compound, symmetry, theory, V/N [Å³ per atom], lab value
monoclinic MoZrS4, Cm, PBE+D3(BJ), 19.1, -
orthorhombic CoTh2N3, Immm, PBEsol, 13.7, -
β-Zn2BaAs2, I4/mmm, PET-MAD-S 1.6 (machine-learned potential), 23.1, Zn2BaAs2 (Pnma): volume = 23.19 Å³/atom (diffraction)
tetragonal InYN2, I41/amd, PET-MAD-S 1.6 (machine-learned potential), 13.6, -
trigonal ordered Sn0.25Si0.75, P3m1, GFN1-xTB (tight binding), 24.1, -
orthorhombic PbSi2Ge3, Imm2, PBEsol, 24.1, -
hexagonal Ga2Ca, P63/mmc, LDA, 19.6, -
orthorhombic WTaO4, Pmmm, LDA, 11.0, -